Measurements on YNbO4 (C2/c) at ambient pressure find a volume of 12.36 Å³/atom (diffraction).
Task: estimate the PBEsol result for YNbO₄ (Cmmm) (at 1.5 GPa).
Answer: volume per atom 13.0 Å³ per atom

Experiment gives unstrained ZnTe (F-43m) a volume of 28.22 Å³/atom (diffraction).
Q: What does PBE+D3 give for ZnTe (F-43m) (-1% biaxial strain in the (001) plane)?
A: The volume per atom is 28.6 Å³ per atom.

Task: estimate the PBEsol result for PbSn₄S₅ (I4/mmm) (-1.5% biaxial strain in the (001) plane).
Answer: volume per atom 23.5 Å³ per atom

Task: estimate the r2SCAN result for HfNiSi2 (P4/mmm) (on the lattice of TiNiSi2).
Answer: magnetic moment per atom 0.00 μB per atom

Task: estimate the GFN1-xTB (tight binding) result for ordered InSb₀.₂₅As₀.₇₅ (P3m1).
Answer: volume per atom 29.6 Å³ per atom

Q: What does rev-vdW-DF2 give for Ca₂GaSn (Amm2)?
A: The enthalpy of formation is -0.60 eV per atom.

Task: estimate the r2SCAN+D3(BJ) result for HfSn₃S₈ (P4̄m2) (at 4.5 GPa).
Answer: change in cell volume -7.207 %

When Mg3P2 (Ia-3) is measured, the formation enthalpy is -464.6 kJ/mol (298 K, relative to white phosphorus).
Task: estimate the PBE result for Mg₃P₂ (P3̄m1).
Answer: enthalpy of formation -0.66 eV per atom

Q: What does PBE give for w-BN (-0.75% biaxial strain in the (0001) plane)?
A: The lowest optical phonon frequency at Γ (imaginary shown as negative) is 473.6 cm⁻¹.

Task: estimate the MACE-MPA-0 (machine-learned potential) result for CaCu₂O₂ (I4₁/amd) (+1.6% uniaxial strain along [110], other dimensions held).
Answer: E(ε) − E(0) 1.007 meV/atom and σ_uniaxial (tensile > 0) 1.465 GPa

In the lab, unstrained Ge2SSe (alloy, Pnma) shows a smallest direct gap of 1.38 eV (polarised absorption and photoreflectance).
Q: What does GW (G0W0 from PBE) give for Ge2SSe (Pmc21) (+3% biaxial strain in the (001) plane)?
A: The calculated lowest direct band-gap energy E_dir is 1.588 eV.

Q: What does PBEsol give for Ag₆GeCrS₈ (Pm) (+2% biaxial strain in the (010) plane)?
A: The distance from sulfur to the furthest atom in its first coordination sphere is 2.514 Å and the (010) out-of-plane strain is -2.849 %.